Compound	Symmetry	Case	observed	Functional	Remark	Result
B7N6Sb	I-4m2	-	-	PBEsol	-	density of states within about 0.4 eV of the Fermi energy 0.075 states/eV per atom
MnFePd₆	No. 123	-	-	PBE	-	mass density 10.47 g/cm^3; mean NN distance 2.743 angstrom; lattice constant a 5.515 angstrom; unit cell dimension c 3.907 angstrom; ⟨dNN⟩ (Pd site, 12-fold coordination) 2.759 angstrom
YSc₂In₂N₅	No. 160	12% unlike-species pairs, R3m ordering	-	PBEsol	-	heat of formation -1.12 eV atom⁻¹
ordered PbZr₀.₅Ti₀.₅O₃	No. 25	-	-	PBEsol	doubtful	conduction-band effective mass 0.99 m_e
ordered PbS₀.₇₅Se₀.₂₅	No. 65	biaxial ε∥ = -1.5%, (001) plane	-	PET-OMat-S (machine-learned potential)	-	energy difference ΔE with respect to the unstrained lattice 3.518 meV atom⁻¹; mean in-plane stress (negative in compression) -1.377 GPa
ordered Mg₀.₂₅Cd₀.₅Zn₀.₂₅Te	No. 8	biaxial ε∥ = +1%, (001) plane	-	PBE0@PBE	-	calculated smallest valence-to-conduction band gap at the same k-point 2.327 eV
Si4C	C2/m	at 6 GPa	-	PBE	-	density of states within about 0.2 eV of the Fermi energy 0.084 states/eV per atom
chalcopyrite zinc germanium phosphide	-	-	volume 20.05 Å³/atom (diffraction)	PBE	-	volume per atom 20.7 A^3/atom